DFT results

crystal  space group  case  method  remark  result  measured
Ba2ZnCu intermetallic  P4/mmm  on the lattice of Ba2AuCu  GGA-PBEsol  doubtful  average Fermi velocity 3.719 10⁵ m/s  -
CsAuZnTeSe  C2/m  -  r²SCAN+D4  -  hole effective mass (harmonic mean over directions) 0.675 m_0; mixing energy relative to CsAuZnSe2 and CsAuZnTe2 in the Cmme structure 7.588 meV atom⁻¹  -
Bi2SO6  C2/c  -  AM05  -  calculated minimum direct band gap 3.048 eV  -
B5N3P2  Imm2  -  r²SCAN  -  average electron effective mass 0.40 m_0  -
Ag2ZnHfTe4 (silver zinc hafnium telluride)  I-4  -  r²SCAN  -  hole effective mass (harmonic mean over directions) 0.523 m_0  -
Sn3Pb2Si3 (tin lead silicide)  Amm2  at 1 GPa  HSE  -  calculated band gap Eg 0.00 eV  -
SrGeTa2O8  C2/m  on the lattice of SrGeV2O8  HSE  -  calculated minimum direct band gap 5.980 eV  -
YSc3Ga2N6  P2/m  on the lattice of YSc3In2N6  HSE  -  mean nearest-neighbour distance 2.213 Å; mean Ga-site bond distance (CN = 6) 2.305 Å  -
Cd2MnS3  P63mc  -  PBE0  not the ground state  largest local magnetic moment (spin contribution) 4.528 Bohr magnetons  -
SrRu2O6 (strontium ruthenium oxide)  P-31m  +1.6% biaxial strain in the (10-10) plane  r²SCAN+rVV10  -  V/N 13.6 Å³/atom  -
ZnTe  P6422  -1.6% uniaxial strain along [1-100]  evGW0@r²SCAN  -  calculated minimum direct band gap 1.615 eV  unstrained ZnTe (F-43m): band gap = 2.39 eV (2 K)
Pd2B (palladium boride)  P6_3/mmc  -  PET-OMat-S (machine-learned potential)  -  lowest zone-centre optic mode frequency (negative when imaginary) 37.25 1/cm  -
Ba2Sr3Pd intermetallic  Immm  -2.4% biaxial strain in the (001) plane, other dimensions held  GGA-PBEsol  without LO-TO splitting  ω_max(Γ) 158 1/cm  -
K2HfH6 (potassium hafnium hydride)  P-62m  -  PET-OMat-S+D3(BJ) (machine-learned potential)  -  E_form -0.42 eV atom⁻¹  -
La2PdAgGe2 (lanthanum palladium silver germanide)  P-6m2  -  MACE-MPA-0 (machine-learned potential)  -  V/N 24.2 Å³/atom  -
ruthenium monoboride  P6_3/mmc  -  SOGGA  -  lowest zone-centre optic mode frequency (negative when imaginary) 210.8 1/cm  -
YScPt intermetallic  P4/nmm  -  rSCAN  -  V/N 23.2 Å³/atom  -
TaVWRu intermetallic  P4mm  -4.5% uniaxial strain along [110]  r²SCAN  -  average lateral strain 1.647 %  -
Mg2Au2Ga intermetallic  C2/m  -  HSEsol  -  DOS within ~0.4 eV of EF 0.240 states/eV per atom  -
SrSb2 (strontium antimonide)  P2_1/m  -  r²SCAN  -  V/N 32.7 Å³/atom  -
Heusler FeCo2Ge  Fm-3m  -0.8% uniaxial strain along [111]  r²SCAN  -  lowest zone-centre optic mode frequency (negative when imaginary) 214.8 1/cm  -
Ti3Cu intermetallic  Pm-3n  -  N12  without LO-TO splitting  ω_max(Γ) 293 1/cm  -
wolframite-type nickel molybdate  P2/c  -2.4% uniaxial strain along [100]  GGA-PBEsol  not the ground state; without LO-TO splitting  ω_max(Γ) 792 1/cm  unstrained NiMoO4 (P2/c): highest zone-centre phonon = 852 cm⁻¹ (polycrystal, 295 K, Raman spectroscopy)
Na2ThBrCl5  Cm  -  r²SCAN+D3(BJ)  -  V/N 29.3 Å³/atom  -
Rb2AuH (rubidium gold hydride)  R-3m  on the lattice of Cs2AuH  DD-PBE0  -  calculated minimum direct band gap 4.025 eV  -
AgHBrI  Pm  -  PET-MAD-S 1.6 (machine-learned potential)  without LO-TO splitting  ω_max(Γ) 2324 1/cm  -
Ca6ZrS8 (calcium zirconium sulfide)  Fm-3m  -  SCAN  -  V/N 23.9 Å³/atom  -
epsilon-Ag3Sn  -  -  HSE  -  V/N 19.1 Å³/atom  volume = 18.49 Å³/atom (diffraction)
L12 MnPt3  Pm-3m  +1% biaxial strain in the (111) plane  MACE-MPA-0 (machine-learned potential)  -  ΔE vs. the undeformed cell 3.709 meV atom⁻¹; average in-plane stress (σxx + σyy)/2 (tensile > 0) 3.784 GPa  -
Au2Ga2P2SbAs  P2  -  HSE  -  DOS within ~0.2 eV of EF 0.254 states/eV per atom  -
Ag2ZnSiO4  Pc  -  HSE12  -  calculated band gap Eg 2.75 eV  -
Ti3Ge (titanium germanide)  Pm-3n  -  HSE  -  DOS within ~0.2 eV of EF 0.900 states/eV per atom  -